Computed values

DFT-r2SCAN run on HfNY2 (Immm, No. 71) finished: shear modulus = 47 GPa, Young's modulus = 119 GPa
BEEF-vdW, on RPBE's structures run on Fe4ScZr(311) slab (F-43m, No. 216) finished: adsorption energy of H by BEEF-vdW = -0.83 eV, adsorption energy of S by BEEF-vdW = -3.38 eV, adsorption energy of H less that of S by BEEF-vdW = 2.54 eV
r2SCAN+U run on CuNi15O48Sr16 (P-1, No. 2) finished: density = 5.40 g/cm³, energy above competing phases = 22 meV/atom
DFT-r2SCAN run on Ba2GeSe4 (P21/m) finished: volume = 31.6 Å³ per atom [expt.: volume 30.72 Å³/atom (diffraction)]
GW (G0W0 from r2SCAN) run on (NH4)2C4O6N8·2H2O (P-1, No. 2) finished: computed band gap = 3.73 eV
DFT-r2SCAN run on COTi4 (Imma, No. 74) finished: surface energy of the lowest termination of the easiest face = 1.75 J/m², work function of the lowest termination of the easiest face = 3.84 eV
r2SCAN+rVV10 run on C3GaSc3 (Pmma, No. 51) finished: volume = 14.3 Å³ per atom
DFT-HSE06 run on sodium bismuth sulfide (NaBiS2) (R-3m, No. 166) finished: computed band gap = 2.12 eV [expt.: NaBiS2 (alloy, Fm-3m): band gap 1.4 eV (nanostructure, optical absorption)]